First-principles data

TaTiW2 in P2/m was studied in AM05, where its calculated band gap E_g equals 0.00 eV.
ordered In0.5Al0.5N in Cm was studied in HSE06@PBE, where its calculated band gap E_g equals 2.30 eV. In experiments on In0.5Al0.5N (alloy, wurtzite, P63mc), the optical gap is 2.56 eV (film, sputtered on sapphire, degenerate n-type 10^20-10^21 cm-3, Burstein-Moss shifted).
ordered Hf0.5Ti0.5O2 in I41/amd was studied in DFT (PBE), where its calculated band gap E_g equals 3.44 eV. As measured, Hf0.5Ti0.5O2 (orthorhombic, Pbcn) has an optical gap of 3.42 eV (nanostructure, nanocrystalline sputtered film, allowed indirect transition, optical transmission).
Within HSE06@PBE, alpha-Si3N4 in P31c (-3% uniaxial strain along [1-100]) is found to have a calculated band gap E_g of 6.24 eV. In experiments on unstrained Si3N4 (P31c), the optical gap is 5.6 eV (powder, diffuse reflectance edge).
Within r2SCAN0, TiO2 in P42/nmc is found to have a calculated band gap E_g of 5.09 eV. As measured, TiO2 (anatase, I41/amd) has a band gap of 3.2 eV.
orthorhombic ZnSiN2 in Pna21 (at 10 GPa) was studied in HSE06@PBE, where its calculated band gap E_g equals 5.28 eV.
Sc3GaN4 in P4/mmm (+3.6% shear strain between [100] and [001]) was studied in PBE0, where its calculated band gap E_g equals 1.88 eV.
Within revTPSS, Sr2HfPbO6 in Fm-3m is found to have a calculated band gap E_g of 2.76 eV.